Calculations on the (001) surface plane of Zr2MgO5 (Cmcm) (t_film = 5.2 Å) with HSE06@PBE yield a theoretical energy band gap of 5.06 eV.
With DFT-PBE, we obtain for the (001) surface of WMo (Imma) (13.5 Å film) a theoretical energy band gap of 0.00 eV.
With DFT-PBEsol, we obtain for Au2LiKS2 (Amm2) (remark: doubtful: the cell's symmetry or starting geometry may have kept it from a lower structure) a theoretical energy band gap of 1.80 eV.
Calculations on the (100) surface plane of NbScB2 (Pmn21) (t_film = 7.9 Å) with DFT-r2SCAN yield a theoretical energy band gap of 0.00 eV.
Calculations on the (110) surface of GeSiO4 (C2221) (15.0 Å film) with DFT-PBE yield a theoretical energy band gap of 3.94 eV.
With DFT-r2SCAN, we obtain for Ti2TaVGe4Si4 (C222) a theoretical energy band gap of 0.00 eV.
Calculations on the (100) surface plane of Ag3Li (I4/mmm) (t_film = 7.9 Å) with DFT (LDA) yield a theoretical energy band gap of 0.00 eV.
Calculations on the (100) surface plane of PtRuRe2Si2 (Pmn21) (t_film = 3.9 Å) with DFT-PBE yield a theoretical energy band gap of 0.00 eV.
Calculations on the (001) surface plane of thenardite (sodium sulfate) (Fddd) (t_film = 12.3 Å) with HSE06@PBE yield a theoretical energy band gap of 6.63 eV.
With DFT (LDA), we obtain for a (110) film of CsCl (about 8 Å thick, with Ag for the outermost Cs) a theoretical energy band gap of 0.46 eV.
With r²SCAN+rVV10, we obtain for an atomically thin sheet of MoZrSe2Te2 (Pm) (1L) a theoretical energy band gap of 0.00 eV.
With DFT-r2SCAN, we obtain for the (110) surface of zinc-blende SiGe (F-43m) (4.0 Å film, hydrogen-capped) a theoretical energy band gap of 2.42 eV. In experiments on Si0.5Ge0.5 (alloy, amorphous), the optical gap is 1.43 eV (film, hydrogenated a-Si,Ge:H, about 50 at.% Ge, magnetron sputtered, Tauc plot).
With DFT-PBEsol, we obtain for the (010) surface plane of Al3Ni2Co (P21/m) (t_film = 8.0 Å) a theoretical energy band gap of 0.00 eV.
Calculations on the (11-20) surface plane of ZnHgS2 (P3m1) (t_film = 4.0 Å) with HSE06@PBE yield a theoretical energy band gap of 3.15 eV.
Calculations on the (110) surface of LiBi (P4/mmm) (9.4 Å film) with DFT-r2SCAN yield a theoretical energy band gap of 0.00 eV. Experiment gives bulk LiBi (P4/mmm) a band gap of 0 eV (a metal, no gap).
Calculations on SnZrS2Se2 (Pm) with r²SCAN+D3(BJ) (remark: doubtful: the gap is so narrow that the bands may be crossed or inverted) yield a theoretical energy band gap of 0.06 eV.